Calculated properties

- Ba2HgS5 (Pnma): HSE06+D3 computed band-gap energy 2.71 eV
- chalcanthite (CuSO4·5H2O): DFT (PBEsol) computed band-gap energy 0.79 eV
- orthorhombic CuGeO3, cell and atomic positions from r²SCAN+U+rVV10: G₀W₀@r2SCAN (remark: by VASP) computed band-gap energy 3.51 eV; vs lab value: optical gap 3.5 eV (roughly, at an unstated temperature, from the absorption edge)
- calomel (HgCl): MS2 formation enthalpy -0.57 eV per atom; vs lab value: formation enthalpy -132.6 kJ/mol (tetragonal, 298 K)
- Ba3 Ge1 S5 (Pnma), based on the r²SCAN-rVV10 crystal structure: CAM-B3LYP computed direct gap Eg^dir 6.10 eV; vs lab value: band gap 3.0 eV (orthorhombic, single crystal)
- La3LuSe6 (Pnnm): LAK volume 28.6 Å³/atom; vs lab value: volume 26.68 Å³/atom (193 K, diffraction)
- Al4 Ba1 Se7 (Pc): rVV10 formation enthalpy -1.10 eV per atom
- L12 LuPt3 (Pm-3m): r2SCAN meta-GGA net magnetization 0.00 μB/atom
- rock-salt RbI (Fm-3m), based on the r²SCAN-rVV10 crystal structure: LC-ωPBE computed band-gap energy 9.77 eV; vs lab value: band gap 6.1 eV (rocksalt)
- ulexite (NaCaB5O6(OH)6·5H2O): PBE0, Reuss's bound, as under hydrostatic pressure bulk modulus B 32 GPa
- B1 Na1 O8 Si3 (P-1), at the r2SCAN geometry: RPA (remark: Reuss's bound; on PBEsol's orbitals, and not r²SCAN's; only a stand-in for this quantity) bulk modulus B 66 GPa; vs lab value: bulk modulus 69.8 GPa (triclinic feldspar, B ordered in T1o, single crystal, 300 K, high-pressure single-crystal X-ray diffraction)
- CaCl2-type CaBr2 (Pnnm): r2SCAN+rVV10 cohesive energy E_coh 4.02 eV per atom; vs lab value: cohesive energy 257.3 kcal/mol (experimental atomization energy per formula unit)